PBE gives paraelectric lithium tantalate a volume of 10.9 Å³/atom. Experiment gives LiTaO3 (R3c) a volume of 10.57 Å³/atom (293 K, diffraction).

PBE+D3(BJ) predicts that rhombohedral antimony triiodide (+1% biaxial strain in the (0001) plane) (remark: without LO-TO splitting) has a highest zone-center phonon frequency of 161 cm-1. Measurements on unstrained SbI3 (R-3) find a highest zone-centre phonon of 177 cm⁻¹ (powder, Au mode, dispersed in Nujol, infrared absorption).

PBE gives CuMgF3 (P2/m, No. 10) (remark: doubtful) a hole mass (harmonic mean over directions) of 2.693 m_e.

r²SCAN predicts that Sr3Ru2O7 (bilayer strontium ruthenate) (I4/mmm, No. 139) (remark: doubtful: two programs disagree under PBEsol) has a largest spin moment on one atom of 1.429 μB.

PBE+D3(BJ) gives Sb3AsSe3 (R3m) (-1.2% uniaxial strain along [1-100]) (remark: doubtful) a mean electron effective mass of 1.43 m_e.

PBEsol predicts that hexagonal zinc(II) sulfide (+1.5% biaxial strain in the (10-10) plane, other dimensions held) has a static dielectric constant of 9.2. Experimentally, unstrained ZnS (sphalerite, F-43m) has a static permittivity of 8.3 (mineral).

HSE06@PBE gives anti-K2NiF4-type Ca4Sb2O (+0.8% biaxial strain in the (001) plane) a calculated smallest direct gap of 2.033 eV.

WC gives In4Cu (C2/m, No. 12) a density of states within about 0.2 eV of the Fermi level of 0.442 states/eV per atom.

PET-OMat-S (machine-learned potential) gives a sheet of MoTiSeTe3 a formation energy of -0.51 eV/atom.

LDA predicts that a sheet of BiSnSbTe4 (+3% biaxial strain in its plane) (remark: without LO-TO splitting) has a highest zone-center phonon frequency of 155 cm-1.

PBEsol predicts that TiGeSi2N4O2 (P1) (+1.2% uniaxial strain along [010]) has a volume of 13.3 Å³/atom.

PBE+D3(BJ) predicts that ZrLaBr2 (R3m, No. 160) (-1% biaxial strain in the (0001) plane) has a strain normal to the (0001) plane of 0.554 %.

PBE+D3(BJ) predicts that PbNaAs (P4/nmm, No. 129) has a density of states within about 0.2 eV of the Fermi level of 0.311 states/eV per atom.

PBE predicts that Ga4PN3 (P-43m, No. 215) has a lowest optical phonon at the zone centre (negative if imaginary) of 147.4 cm⁻¹.

LDA predicts that Cr3Ti3S (Cm, No. 8) (+1.6% biaxial strain in the (010) plane) has a longest distance from Ti to its first shell of neighbours of 3.112 Å and a strain normal to the (010) plane of -1.372 %.

PBE gives Ba2BiNbO6 (P4/mmm) (at 3 GPa) a density of states within about 0.2 eV of the Fermi level of 0.124 states/eV per atom.